aluminium tantalate [Cmmm] (pressurized to 15 GPa) was studied in PBEsol, where its computed band gap equals 1.79 eV. InAlSb₂ [I-42d] was studied in PBE+D4, where its computed band gap equals 0.58 eV. Ge2SiC [P3m1] was studied in LAK, where its atomic volume equals 18.7 Å^3/atom. LiNbBr₃ [P6₃/mmc] was studied in PBEsol, where its C11 equals 33.62 GPa, its C12 equals 33.35 GPa, its C13 equals 10.57 GPa, its C33 equals 53.81 GPa and its C44 equals -1.27 GPa. Within GFN1-xTB (tight binding), Ga₂PAs [Pmn2₁] (+1% (001) biaxial strain) is found to have a frequency of the lowest Γ-point optical mode (negative values denote imaginary frequencies) of 63.38 cm^-1. Within PBEsol, Ba₂CuS₃ [P-6] is found to have an E_form of -1.07 eV per atom. Ti₂TaNbB₈ [Pmmm] (-1.5% (100) biaxial strain) was studied in PBEsol, where its average DOS within approximately ±0.4 eV of the Fermi level equals 0.238 states/eV per atom, its E_strain equals 8.667 meV atom⁻¹ and its mean in-plane stress (negative in compression) equals -10.72 GPa. RuCoSn₈ [I-4c2] was studied in SevenNet-0 (machine-learned potential), where its frequency of the lowest Γ-point optical mode (negative values denote imaginary frequencies) equals 21.16 cm^-1. Within PET-OMAD-S (machine-learned potential), paraelectric LN [R-3c] (pressurized to 8 GPa) is found to have an atomic volume of 10.1 Å^3/atom. Experiment gives LiNbO3 (R-3c) at ambient pressure a volume of 10.29 Å³/atom (diffraction). Fe₂Ni₅ [C2/m] was studied in PBE, where its net magnetic moment μ equals 1.20 Bohr magnetons per atom. Within PBEsol, CaF2-type platinum dialuminide (remark: without LO-TO splitting) is found to have a highest-frequency Γ mode without LO–TO splitting of 298 cm^-1. VRu₃B₄ [P6₃/m] was studied in PBE, where its cell length a equals 7.263 angstrom and its c equals 3.516 angstrom. In₇P₃Sb₄ [Imm2] was studied in PBEsol+D3(BJ), where its atomic volume equals 30.0 Å^3/atom. Ti₂Si₃C₅ [P3m1] was studied in HSE03, where its computed minimum direct band gap equals 1.651 eV. Within PBEsol, In₃GaSb₄ [R3m] is found to have an E_form of -0.07 eV per atom. Ge₅Si₃ [Pmm2] (+1.5% [100] uniaxial strain) was studied in Tersoff (force field), where its atomic volume equals 21.8 Å^3/atom. Within LDA, NaAg₂PS₄ [P-42₁m] is found to have an atomic volume of 21.3 Å^3/atom. Within PBEsol, CdMnSe2 [Cm] (+1.5% uniaxial strain along [001]) (remark: doubtful) is found to have an orientationally averaged effective hole mass (harmonic average) of 0.654 m₀. Hf₄PtSi₃ [Pm] (+3% (001) biaxial strain) was studied in LDA, where its average DOS within approximately ±0.2 eV of the Fermi level equals 0.611 states/eV per atom. Within PBE, SrSnPb₂ [P4/mmm] (pressurized to 1 GPa) (remark: doubtful) is found to have an average DOS within approximately ±0.2 eV of the Fermi level of 0.408 states/eV per atom and a mean carrier speed at the Fermi energy of 4.720 10⁵ m/s. Within r²SCAN+D3(BJ)-ATM, TaNb₃P₄ [C2] (+3% (001) biaxial strain) is found to have an E_strain of 37.89 meV atom⁻¹ and a mean in-plane stress (negative in compression) of 12.03 GPa. NaLiNb₂O₆ [R3] (+2.4% (0001) biaxial strain) was studied in mBJ, where its computed minimum direct band gap equals 3.792 eV. Within TPSS, Ni₄CuSn₅ [P4/m] is found to have an atomic volume of 16.5 Å^3/atom. KFe₂PBr [I4mm] (pressurized to 2 GPa) was studied in PBE, where its average DOS within approximately ±0.2 eV of the Fermi level equals 0.572 states/eV per atom, its spin polarization near the Fermi level equals -42.45 % and its largest on-site spin moment equals 2.465 μB.